Simulation summary

According to EAM (force field), Ag$_2$Al (space group No. 59) ((001)-plane biaxial strain: -1.5%) has a volume per atom of 16.6 Å³/atom. At the SevenNet-0 (machine-learned potential) level, Si$_3$GeC$_6$ (space group No. 8) shows a volume per atom of 9.7 Å³/atom. According to PET-MAD-S 1.6 (machine-learned potential), Sn$_5$STe$_4$ (space group No. 44) (P = 8 GPa) has a volume per atom of 27.0 Å³/atom. In experiments on SiC (P63mc), the volume is 10.34 Å³/atom (diffraction). At the TPSS level, wurtzite SiC shows a volume per atom of 10.4 Å³/atom. At the HSE06 level, GdRhP (space group No. 109) shows a volume per atom of 18.7 Å³/atom. At the r2SCAN level, ZrGeSi$_2$O$_8$ (space group No. 6) shows a volume per atom of 9.4 Å³/atom. At the MACE-MPA-0 (machine-learned potential) level, Sc$_2$GeN (space group No. 194) shows a volume per atom of 15.5 Å³/atom. At the PBEsol level, Fe6PtPd (space group Fm-3m) shows a volume per atom of 12.4 Å³/atom.